Simulation summary

L12 TiPt3 (space group Pm-3m), -1.2% biaxial strain in the (001) plane / r2SCAN meta-GGA / volumetric mass density: 17.59 g cm⁻³ / average nearest-neighbor distance: 2.742 Å / minimum first-shell distance around Ti: 2.742 Å / longest center-to-vertex distance in the Ti coordination polyhedron: 2.776 Å / out-of-plane strain normal to (001): 1.268 %
La2AlRuO6 (space group R-3) / GGA-PBE / volumetric mass density: 7.000 g cm⁻³ / average nearest-neighbor distance: 2.031 Å / lattice constant a: 5.593 Å / c-axis lattice parameter: 13.19 Å / ⟨d_NN⟩ (La site, 6-fold coordination): 2.571 Å
rock-salt NaCl (space group Fm-3m) / GGA-PBEsol / volumetric mass density: 2.206 g cm⁻³ / average nearest-neighbor distance: 2.802 Å / lattice constant a: 5.604 Å / ⟨d_NN⟩ (Na site, 6-fold coordination): 2.802 Å [experiment: density 2.16 g/cm³ (halite, 298 K), a = 5.64 Å (298 K)]
Ga5P3As2 (space group R3m) / GGA-PBEsol / volumetric mass density: 4.657 g cm⁻³ / average nearest-neighbor distance: 2.372 Å / lattice constant a: 3.906 Å / c-axis lattice parameter: 47.86 Å / ⟨d_NN⟩ (Ga site, 4-fold coordination): 2.393 Å
ordered GaTe0.5Se0.5 (space group R3m) / PBE+D3(BJ) (remark: doubtful) / volumetric mass density: 5.317 g cm⁻³
CsCu4S3 (space group P4/mmm) / r2SCAN meta-GGA / volumetric mass density: 5.320 g cm⁻³ / average nearest-neighbor distance: 2.473 Å / lattice constant a: 3.942 Å / c-axis lattice parameter: 9.706 Å / ⟨d_NN⟩ (Cs site, 20-fold coordination): 3.794 Å [experiment: a = 3.975, c = 9.689 Å]
ordered In0.5Ga0.25Al0.25As (space group Cm) / GGA-PBEsol / volumetric mass density: 5.137 g cm⁻³ / average nearest-neighbor distance: 2.496 Å / lattice constant a: 27.19 Å / lattice parameter b: 4.152 Å / c-axis lattice parameter: 7.198 Å / conventional unit cell angle β: 95.09 degrees
PbSiCSn (space group R3m) / rev-vdW-DF2 / volumetric mass density: 7.609 g cm⁻³ / average nearest-neighbor distance: 2.253 Å / lattice constant a: 3.199 Å / c-axis lattice parameter: 27.03 Å / avg. 1NN shell distance (Pb site): 2.849 Å